First-principles data

SnGe [P-3m1], at 1 gigapascals | GFN1-xTB (tight binding) (remark: without LO-TO splitting) | top zone-centre optical mode: 234 cm^-1
Cs2SCl4Br2 [I4/mmm] | PBEsol (remark: without LO-TO splitting) | top zone-centre optical mode: 334 cm^-1
Sn2SiC [P3m1], +2% uniaxial strain along [0001], other dimensions held | LDA (remark: without LO-TO splitting) | top zone-centre optical mode: 528 cm^-1
GaIn2AlN4 [Cmmm], constrained to the ScIn2AlN4 lattice | SevenNet-0 (machine-learned potential) (remark: without LO-TO splitting) | top zone-centre optical mode: 614 cm^-1
2H-SiC [P6_3mc] | PBEsol (remark: without LO-TO splitting) | top zone-centre optical mode: 829 cm^-1; vs measured: SiC (3C (zinc blende), F-43m): highest zone-centre phonon 797.5 cm⁻¹ (292 K, FTIR reflectance)
AlHfBi [P4/nmm], constrained to the MgHfBi lattice | PET-OMat-S (machine-learned potential) (remark: without LO-TO splitting) | top zone-centre optical mode: 210 cm^-1
Fe2Pd3Zn [P4/mmm] | r2SCAN (remark: without LO-TO splitting) | top zone-centre optical mode: 246 cm^-1
SrTe [Pm-3m], constrained to the BaTe lattice | rVV10 (remark: without LO-TO splitting) | top zone-centre optical mode: 37 cm^-1
CrTiSi3C5 [P3m1] | CHGNet 0.3.0 (machine-learned potential) (remark: without LO-TO splitting) | top zone-centre optical mode: 787 cm^-1
Cu2CdSiSeTe3 [Cm], ε_[100] = -1%, uniaxial | PBEsol (remark: without LO-TO splitting) | top zone-centre optical mode: 366 cm^-1
AgFe2IO6 [R3] | r2SCAN (remark: without LO-TO splitting) | top zone-centre optical mode: 672 cm^-1
Lu6NbO12 [R-3] | r2SCAN (remark: without LO-TO splitting) | top zone-centre optical mode: 757 cm^-1
In4GaP4Bi [Imm2] | HSE06 (remark: without LO-TO splitting) | top zone-centre optical mode: 334 cm^-1
GeSiO4 [I4_1md], ε_[110] = +2%, uniaxial | r2SCAN (remark: without LO-TO splitting) | top zone-centre optical mode: 902 cm^-1
YScCSe [P63mc] | HSE06 (remark: without LO-TO splitting) | top zone-centre optical mode: 577 cm^-1
Sr2AuNi2 [Immm] | PET-OMat-S (machine-learned potential) (remark: without LO-TO splitting) | top zone-centre optical mode: 151 cm^-1